rhombohedral elemental antimony (R-3m), pressure: 0.5 GPa / DFT-PBE (remark: without LO-TO splitting) / highest zone-center phonon: 142 cm-1 [experiment: Sb (R-3m) at ambient pressure: highest zone-centre phonon 155.8 cm⁻¹ (single crystal, 7 K, femtosecond pump-probe reflectivity)]